Simulation summary

crystal & space group & system & method & remark & result & experiment \\
\hline
rhombohedral KRb2TlCl6 & R-3 & - & PET-OMat-S (machine-learned potential) & without LO-TO splitting & highest optical phonon frequency at Γ 236 cm-1 & - \\
SrPdAl3 & Fmm2 & - & r²SCAN & - & average DOS within approximately ±0.4 eV of the Fermi level 0.420 states/eV per atom & - \\
rhombohedral WCl3 & R-3c & - & LDA & doubtful: a missing or small moment may come from starting with too little spin, or none & lowest optical-branch frequency at the BZ center (negative for an imaginary mode) 109.4 cm-1 & - \\
antifluorite Li2O & - & +1.5% uniaxial strain along [001] & BEEF-vdW & - & volume per atom 8.4 Å3/atom & unstrained Li2O (Fm-3m): volume = 8.23 Å³/atom (diffraction) \\